First-principles data

## FeIrO4 [I41md]
MACE-MPA-0 (machine-learned potential) results
cell volume per atom: 11 Å3/atom

## dicobalt boride (Co₂B) [I4/mcm, no. 140], external pressure of 2.5 GPa
PBEsol results
cell volume per atom: 8 Å3/atom
observed: Co2B (I4/mcm) at ambient pressure: volume = 8.85 Å³/atom (diffraction)

## yttrium hafnium zirconium oxide (Y₄Hf₃Zr₃O₁₈) [Cm, no. 8]
r2SCAN results
cell volume per atom: 14 Å3/atom

## tantalum tin platinum selenide (TaSn₂Pt₂Se₁₀) [P3̄m1, no. 164]
HSE06+D3(BJ) results
cell volume per atom: 22 Å3/atom

## MnCo2 [Fd-3m]
PBEsol results
cell volume per atom: 12 Å3/atom

## cobalt palladium telluride (Co₃PdTe₈) [C2/m, no. 12]
PET-OMat-S (machine-learned potential) results
cell volume per atom: 24 Å3/atom

## Li2 Na2 O2 S2 Ti1 [C2/m, no. 12], external pressure of 12 GPa
r2SCAN results
cell volume per atom: 12 Å3/atom

## Ge1 Hf4 Si2 Zn1 [P6̄m2, no. 187]
mBEEF results
cell volume per atom: 19 Å3/atom

## rubidium potassium cadmium phosphide (Rb₂K₂CdP₂) [R3̄m, no. 166]
r2SCAN results
cell volume per atom: 38 Å3/atom

## Al2 As2 Ga3 In1 Sb4 [P1, no. 1], P1 configuration, 50% heteroatomic pairs
r2SCAN results
cell volume per atom: 28 Å3/atom

## 2H-LiTaSe2 [P63/mmc]
r2SCAN results
cell volume per atom: 18 Å3/atom

## FeS [P63/mmc]
r2SCAN+rVV10 results
remark: doubtful: a missing or small moment may come from starting with too little spin, or none
cell volume per atom: 12 Å3/atom
observed: FeS (P-62c): volume = 15.08 Å³/atom (294 K, diffraction)

## intermetallic PdCu [Pmmn, no. 59]
PBEsol results
cell volume per atom: 13 Å3/atom
observed: PdCu (Pm-3m): volume = 13.34 Å³/atom (diffraction)

## iridium cobalt palladium silicide (Ir₂CoPdSi₂) [P3m1, no. 156], (0001) biaxial strain, ε = -2%
SOGGA results
cell volume per atom: 13 Å3/atom

## HfZrTaNbSn2 [Aem2]
r2SCAN results
cell volume per atom: 21 Å3/atom

## ordered Sc₀.₈Ga₀.₂N [I4̄m2, no. 119]
r2SCAN results
cell volume per atom: 14 Å3/atom

## intermetallic LiNbPt₂ [P4/mmm, no. 123], (001) biaxial strain, ε = -1%
r2SCAN results
cell volume per atom: 14 Å3/atom

## titanium niobium lead arsenide (TiNbPb₂As₂) [P4mm, no. 99]
HSEsol results
cell volume per atom: 20 Å3/atom

## titanium aluminum nitride (Ti₇AlN₂) [Fm3̄m, no. 225]
BLYP results
cell volume per atom: 15 Å3/atom

## magnesium lead selenide (MgPb₃Se₄) [P4̄3m, no. 215]
HSE06 results
cell volume per atom: 36 Å3/atom

## lanthanum copper nitride (La₃CuN₃) [P4/mmm, no. 123]
MACE-MPA-0 (machine-learned potential) results
cell volume per atom: 18 Å3/atom

## MoRu5 [Cmmm], -2% biaxial strain in the (001) plane
PET-OMat-S (machine-learned potential) results
cell volume per atom: 14 Å3/atom

## C₅H₅Br₂N [Pca2₁, no. 29], external pressure of 1.5 GPa
r2SCAN+D3(BJ) results
cell volume per atom: 12 Å3/atom
observed: C5H5Br2N (Pca21) at ambient pressure: volume = 13.58 Å³/atom (297 K, diffraction)

## barium zirconium titanium oxide (Ba₄Zr₃TiO₁₂) [P4/mmm, no. 123], external pressure of 2 GPa
PBEsol results
cell volume per atom: 14 Å3/atom